DFT results

monoclinic C12H24MnN6O2S4 [P21/c], under an applied pressure of 2 GPa
functional: Hartree-Fock
largest local magnetic moment (spin contribution): 4.561 μ_B

rhombohedral CrLaSe3 [R-3]
functional: LDA
remark: doubtful: the result may have an error that comes from the set-up or the analysis
largest local magnetic moment (spin contribution): 2.718 μ_B

tetragonal MnPb4Se2Te3 [I4mm], (001) in-plane biaxial strain of +2.4%
functional: TPSSh
remark: not the ground state
largest local magnetic moment (spin contribution): 4.521 μ_B

monoclinic GaTi2BaO6 [Cm]
functional: HSE06
largest local magnetic moment (spin contribution): 0.869 μ_B

rhombohedral TiCsS2 [R3m]
functional: PBEsol+SOC
largest local magnetic moment (spin contribution): 0.734 μ_B
largest orbital moment magnitude on any atom: 0.009 μ_B

NaGdRuH6 [F-43m]
functional: SCAN+rVV10
largest local magnetic moment (spin contribution): 6.882 μ_B

triclinic MnNaO2 [P-1], with the lattice vectors of AgMnO2
functional: PBEsol+SOC
largest local magnetic moment (spin contribution): 3.368 μ_B
largest orbital moment magnitude on any atom: 0.012 μ_B
observed: unstrained MnNaO2 (P-1): ordered moment = 2.92 μB (for Mn, neutron powder diffraction)

VSn3Se5Te3 [P3m1]
functional: HSE03
largest local magnetic moment (spin contribution): 2.001 μ_B

orthorhombic CrBrI2 [Cmcm]
functional: rev-vdW-DF2+U
remark: not the ground state
largest local magnetic moment (spin contribution): 3.261 μ_B

triclinic C14H22CuN4 [P-1]
functional: r²SCAN+D3(BJ)-ATM
largest local magnetic moment (spin contribution): 0.615 μ_B

AmOI, two-dimensional crystal
functional: PBEsol
largest local magnetic moment (spin contribution): 5.321 μ_B

MnBAsO [Pmc21], at 12 GPa
functional: HSE12
largest local magnetic moment (spin contribution): 4.093 μ_B

monoclinic NbFeO4 [P2/c], (001) in-plane biaxial strain of +2%
functional: mBJ
largest local magnetic moment (spin contribution): 4.160 μ_B

tetragonal PrSeCl [P4/nmm], with the lattice vectors of PrTeCl
functional: LC-ωPBE
largest local magnetic moment (spin contribution): 1.893 μ_B

cubic In3MnSr [Pm-3m]
functional: PBE0-1/3
largest local magnetic moment (spin contribution): 4.000 μ_B

tetragonal Ga2MnSe4 [I-4], under uniaxial strain of +0.5% in the [001] direction
functional: LDA
largest local magnetic moment (spin contribution): 4.241 μ_B
observed: unstrained Ga2MnSe4 (I-4): ordered moment = 4.8 μB (for Mn, neutron powder diffraction at 4.2 and 3 K)